Calculated properties

r2SCAN run on Zn2Sb2O7 [Fd-3m, cubic] finished: net magnetic moment μ = 0.00 μB per atom
r2SCAN run on lanarkite-type Pb2MoO5 finished: net magnetic moment μ = 0.00 μB per atom
r2SCAN run on TbPd2P2 [I4/mmm] (remark: 4f moments left out) finished: net magnetic moment μ = 0.00 μB per atom [experiment: saturation moment per atom 1.8 μB (single crystal, in a saturating field, 2 K, extraction magnetometry)]
r2SCAN run on ThRuSi [P4/nmm, tetragonal] finished: net magnetic moment μ = 0.00 μB per atom
r2SCAN run on Ti3Ru5Ge2 [R-3m] finished: net magnetic moment μ = 0.00 μB per atom
r2SCAN+rVV10 run on LiMg3NbO6 [C2, monoclinic] finished: net magnetic moment μ = 0.00 μB per atom
r2SCAN run on CaCu [Pm-3m, cubic] finished: net magnetic moment μ = 0.00 μB per atom
r2SCAN run on LiSnP3O9 [P-1] finished: net magnetic moment μ = 0.00 μB per atom
r2SCAN run on PtPb4 [P4/nbm, tetragonal] finished: net magnetic moment μ = 0.00 μB per atom
r2SCAN+rVV10 run on BaZnGeO4 [P6_3, hexagonal] finished: net magnetic moment μ = 0.00 μB per atom
r2SCAN run on BaCu2SnSe4 [Ama2, orthorhombic] finished: net magnetic moment μ = 0.00 μB per atom
r2SCAN run on Gd3Ni [Pnma, orthorhombic] finished: net magnetic moment μ = 5.92 μB per atom
r2SCAN+D4 run on GeS [Cmc2_1, orthorhombic] finished: net magnetic moment μ = 0.00 μB per atom
r2SCAN run on NaScO2 [C2/c, monoclinic] finished: net magnetic moment μ = 0.00 μB per atom
r2SCAN run on Nb3F7 [P-6] finished: net magnetic moment μ = 0.00 μB per atom
r2SCAN+rVV10 run on Ba2ZnAs2 [Ibam, orthorhombic] finished: net magnetic moment μ = 0.00 μB per atom
r2SCAN run on Rb3CaH5 [P4/mmm] finished: net magnetic moment μ = 0.00 μB per atom
r2SCAN run on NaGe2N3 [Imm2] finished: net magnetic moment μ = 0.00 μB per atom
r2SCAN run on RaBa3O4 [Pm-3m, cubic] finished: net magnetic moment μ = 0.00 μB per atom
r2SCAN run on BaAuSi [P2_13, cubic] finished: net magnetic moment μ = 0.00 μB per atom
r2SCAN+rVV10 run on Ca2PdF6 [Cmce, orthorhombic] finished: net magnetic moment μ = 0.00 μB per atom
r2SCAN run on Hf5AlSn3 [P63/mcm] finished: net magnetic moment μ = 0.00 μB per atom
PBE run on KNi3Sn5 [P6/mmm] finished: net magnetic moment μ = 0.00 μB per atom
LDA run on AlRh2V3O12 [Cmcm, orthorhombic] finished: net magnetic moment μ = 0.00 μB per atom